{"formula": "ScGe2SbTe5", "sg": "P3m1, No. 156", "case": "+0.75% isotropic strain within the (0001) plane", "xc": "HSEsol", "calculated minimum direct band gap [eV]": 0.656}
{"formula": "tetragonal LaNbO4", "xc": "revPBE", "calculated minimum direct band gap [eV]": 4.262, "experimental value": "LaNbO4 (monoclinic fergusonite, C2/c): band gap 4.35 eV (powder, UV-vis diffuse reflectance)"}
{"formula": "GaAlN2", "sg": "Pmn21, No. 31", "xc": "HSE06@PBE", "calculated minimum direct band gap [eV]": 4.029}
{"formula": "InBN2", "sg": "P3m1, No. 156", "xc": "GW (G0W0@PBE)", "calculated minimum direct band gap [eV]": 1.631}
{"formula": "CdMgTe2", "sg": "P3m1, No. 156", "case": "-1.6% isotropic strain within the (0001) plane", "xc": "PBE", "calculated minimum direct band gap [eV]": 1.409}
{"formula": "LaYTa2O8", "sg": "P2, No. 3", "case": "+1.6% strain along [001], no Poisson relaxation", "xc": "PBEsol", "calculated minimum direct band gap [eV]": 4.131}
{"formula": "hexagonal CdS", "case": "-0.8% isotropic strain within the (0001) plane", "xc": "LDA", "calculated minimum direct band gap [eV]": 0.811, "experimental value": "unstrained CdS (greenockite, P63mc): band gap 2.4 eV"}
{"formula": "Cs2Ge2Cl3Br3", "sg": "P-4m2, No. 115", "case": "pressurized to 1.5 GPa", "xc": "SCAN", "calculated minimum direct band gap [eV]": 0.734}